DFT results

Within HSE06+D3(BJ), a neutral vacant La site (Va_La) in LaHCl₂ (P6₃/mmc) (32-atom cell) is found to have a computed widest gap near the Fermi level of 2.569 eV, a computed gap between filled and empty levels of 2.569 eV, a net spin moment of the cell of 1 μB and a largest spin moment on one atom of 0.484 μB.
Within hybrid DFT (HSE06), a neutral Br vacancy (4-fold site) in Na2CdBr4 (Cmmm) (28-atom cell) is found to have a computed widest gap near the Fermi level of 3.349 eV and a computed gap between filled and empty levels of 0.000 eV.
Within hybrid DFT (HSE06), Zr on the Zn site (Zr_Zn) in wurtzite zinc sulfide (P6₃mc) (1 in 18) is found to have a computed widest gap near the Fermi level of 2.695 eV, a computed gap between filled and empty levels of 0.603 eV, a net spin moment of the cell of 2 μB and a largest spin moment on one atom of 1.060 μB. Experiment gives undoped ZnS (2H, P63mc) a band gap of 3.91 eV (2 K, gap at Gamma).
Mg on the Al site (Mg_Al) (site 1 of 3) in GaAl₅As₄Sb₂ (P2) (1 in 10) was studied in hybrid DFT (HSE06), where its computed widest gap near the Fermi level equals 1.074 eV and its computed gap between filled and empty levels equals 0.000 eV.
Within hybrid DFT (HSE06), Te on the As site (Te_As) (site 2 of 2) in ordered GaP₀.₆As₀.₄ (Cm) (1 in 6) is found to have a computed widest gap near the Fermi level of 1.882 eV and a computed gap between filled and empty levels of 0.000 eV. In the lab, undoped GaP0.6As0.4 (alloy, F-43m) shows a band gap of 2.1 eV (300 K).
Within DFT-LDA, a neutral vacant Fr site (Va_Fr) in FrRb₂Br₃ (P3̄m1) (24-atom cell) (remark: doubtful: the moment doesn't fit the electron count, so bands are partly filled on this k-mesh) is found to have a computed widest gap near the Fermi level of 4.089 eV and a computed gap between filled and empty levels of 0.000 eV.
Cd on the Lu site (Cd_Lu) (site 1 of 2) in LuBi₃O₆ (R3̄) (1 in 4) was studied in hybrid DFT (HSE06), where its computed widest gap near the Fermi level equals 2.973 eV, its computed gap between filled and empty levels equals 0.000 eV, its net spin moment of the cell equals 1 μB and its largest spin moment on one atom equals 0.053 μB.
InGa₃Se₂S₂ (P3̄m1) was studied in r2SCANh, where its computed widest gap near the Fermi level equals 1.991 eV and its computed gap between filled and empty levels equals 1.991 eV.
ordered Cd₀.₄Zn₀.₆Te (R3m) was studied in r2SCAN+D4, where its computed widest gap near the Fermi level equals 1.330 eV and its computed gap between filled and empty levels equals 1.330 eV. When Cd0.4Zn0.6Te (alloy, zinc blende, F-43m) is measured, the optical gap is 1.7 eV (film, direct; thermally evaporated, annealed at 400 C in Ar, UV-VIS-NIR spectroscopy).
A neutral vacant Cu site (Va_Cu) in CuGaSiO₄ (I2₁2₁2₁) (28-atom cell) was studied in RS-DDH, where its computed widest gap near the Fermi level equals 1.864 eV, its computed gap between filled and empty levels equals 0.000 eV, its net spin moment of the cell equals 1 μB and its largest spin moment on one atom equals 0.504 μB.
Within DD-RSH-CAM, vanadium on the Ti site (site 2 of 5) in HfTi₅N₄O₆ (Cm) (1 in 15) is found to have a computed widest gap near the Fermi level of 3.645 eV, a computed gap between filled and empty levels of 3.645 eV, a net spin moment of the cell of 1 μB and a largest spin moment on one atom of 0.832 μB.
A neutral Ti vacancy (site 8 of 8) in Ti2PtNiGe2 (Pm) (48-atom cell) was studied in DFT (r2SCAN), where its computed widest gap near the Fermi level equals 0.386 eV and its computed gap between filled and empty levels equals 0.000 eV.
A neutral vacant Se site (Va_Se) (site 1 of 2) in ZrSe₂Br₂ (P1̄) (30-atom cell) was studied in optB88-vdW, where its computed widest gap near the Fermi level equals 1.216 eV and its computed gap between filled and empty levels equals 1.216 eV.
A neutral vacant Se site (Va_Se) (site 3 of 3) in HgZn₅Se₃Te₃ (P3m1) (36-atom cell) was studied in hybrid DFT (HSE06), where its computed widest gap near the Fermi level equals 1.014 eV and its computed gap between filled and empty levels equals 1.014 eV.
Within B1WC, RbPO2H2 (Pnma) is found to have a computed widest gap near the Fermi level of 6.580 eV and a computed gap between filled and empty levels of 6.580 eV.
A sheet of ZrBrCl was studied in HISS, where its computed widest gap near the Fermi level equals 1.653 eV and its computed gap between filled and empty levels equals 1.653 eV.
A neutral Mg vacancy in RbMgH2F (P4/mmm) (40-atom cell) was studied in hybrid DFT (HSE06), where its computed widest gap near the Fermi level equals 3.663 eV, its computed gap between filled and empty levels equals 0.000 eV, its net spin moment of the cell equals 2 μB and its largest spin moment on one atom equals 0.131 μB.
Within hybrid DFT (HSE06), InGa₄AlSb₆ (P2) is found to have a computed widest gap near the Fermi level of 0.812 eV and a computed gap between filled and empty levels of 0.812 eV.
Within hybrid DFT (HSE06), a neutral Te interstitial (Teᵢ) in Ge₇S₂SeTe₄ (Cm) (42-atom cell) is found to have a computed widest gap near the Fermi level of 0.283 eV and a computed gap between filled and empty levels of 0.000 eV.
Within hybrid DFT (HSE06), In₄Al₃P₂As₅ (Cm) is found to have a computed widest gap near the Fermi level of 1.244 eV and a computed gap between filled and empty levels of 1.244 eV.
LiSr₂CuO₄ (P4/mmm) was studied in PBE0-1/3, where its computed widest gap near the Fermi level equals 3.284 eV and its computed gap between filled and empty levels equals 3.284 eV.
ordered PtS₁.₅Se₀.₅ (P3m1) was studied in DD-r2SCANH, where its computed widest gap near the Fermi level equals 0.655 eV and its computed gap between filled and empty levels equals 0.655 eV.
Mo on the Si site (Mo_Si) in K2NiF4-type dicalcium silicate (1 in 5) was studied in hybrid DFT (HSE06), where its computed widest gap near the Fermi level equals 1.914 eV, its computed gap between filled and empty levels equals 1.690 eV, its net spin moment of the cell equals 2 μB and its largest spin moment on one atom equals 1.583 μB.
ordered Sn₀.₂₅Si₀.₂₅Ge₀.₅ (Pmc2₁) was studied in hybrid DFT (HSE06), where its computed widest gap near the Fermi level equals 0.384 eV and its computed gap between filled and empty levels equals 0.384 eV.